## hexagonal Hf$_2$ZrNbN$_4$ (hafnium zirconium niobium nitride) (space group P$\bar{6}$m2)
DFT (PBEsol) results
formation energy from the elements: -1.70 eV/atom

## cubic Mo-Ir-Al compound Mo$_6$IrAl (space group Pm$\bar{3}$)
DFT-LDA results
remark: doubtful
density of states N(E) averaged over approximately E$_F$ ± 0.2 eV: 1.021 states/eV per atom

## tetragonal CaMgAu$_2$Si (calcium magnesium gold silicide) (space group I$\bar{4}$m2)
HSEsol results
computed band gap E$_g$: 0.00 eV

## monoclinic YInS$_3$ (yttrium indium sulfide) (space group Cm)
r2SCAN+D3(BJ) results
maximum phonon frequency at Γ (simulation cell): 378.6 1/cm

## tetragonal Ta-V-W-Ru compound TaVWRu (space group P4mm), -3% uniaxial strain parallel to [110]
PET-MAD-S 1.6 (machine-learned potential) results
minimum optical phonon frequency ω$_{min}$ at the Γ point (imaginary modes negative): 122.0 1/cm

## rhombohedral RbCu$_4$P$_3$ (rubidium copper phosphide) (space group R$\bar{3}$m)
HSE03 results
computed band gap E$_g$: 0.00 eV

## ZrSi2-type HfSi$_2$
PET-OMat-S (machine-learned potential) results
cell volume per atom: 16.4 A^3/atom
measured: volume = 16.23 Å³/atom (diffraction)

## tetragonal Ra$_2$AuInO$_4$ (radium gold indium oxide) (space group P4/mmm), (110) biaxial strain, ε = +1.5%
HSE06 hybrid DFT results
computed band gap E$_g$: 2.59 eV

## monoclinic NaHS (space group P2$_1$/m)
HSE06 hybrid DFT results
average distance from the S site to the atoms in its nearest-neighbour shell: 1.345 angstrom

## MgCN2 (space group P63/mmc)
G0W0+BSE results
binding energy of the lowest zero-momentum exciton: 1.228 eV
589 nm refractive index with excitonic contributions included: 1.819

## SrZnGa (space group Imm2)
PET-OMat-S (machine-learned potential) results
formation energy from the elements: -0.38 eV/atom

## monoclinic Ca-Ir-Rh-Ag compound Ca$_2$IrRhAg (space group Cm)
MACE-MPA-0 (machine-learned potential) results
maximum phonon frequency at Γ (simulation cell): 202.5 1/cm
excess enthalpy over a mechanical mixture of Immm Ca$_2$Rh$_2$Ag and Immm Ca$_2$Ir$_2$Ag: 11.45 meV/atom